Simulation summary

formula; space group; case; functional; result; measured
Au2 Li1 Mn1; Fm-3m; -; PBEsol+DMFT; "maximum dynamically screened moment of a d shell in the paramagnetic state 3.781 μB; maximum instantaneous local moment of a d shell 3.872 μB"; -
TaMnPd6; P4/mmm; -; DFT-LDA; E_form -0.36 eV/atom; -
orthorhombic iron disilicide; -; -3% (100) biaxial strain; DFT (PBEsol); volume 11.6 Å^3/atom; unstrained FeSi2 (Cmce): volume 12.54 Å³/atom (diffraction)
W4Ir2PtAg; Pmm2; +1% biaxial strain in the (001) plane; PET-MAD-S 1.6 (machine-learned potential); "E_strained − E_unstrained 4.745 meV atom⁻¹; half-trace of the in-plane stress tensor (compression negative) 4.872 GPa"; -